Calculations on VWO$_{4}$ (Pnc2) with r2SCAN+U yield a calculated band gap of 0.28 eV. Calculations on PbThTe$_{3}$ (Fddd) with HSE yield a calculated band gap of 2.39 eV. With HSE, we obtain for LaAsSe (Pnma) a calculated band gap of 0.00 eV. With HSE, we obtain for zirconium trisulfide (P2$_{1}$/m) a calculated band gap of 1.98 eV. Measurements on ZrS3 (P21/m) find an optical gap of 2.0 eV (rounded literature value).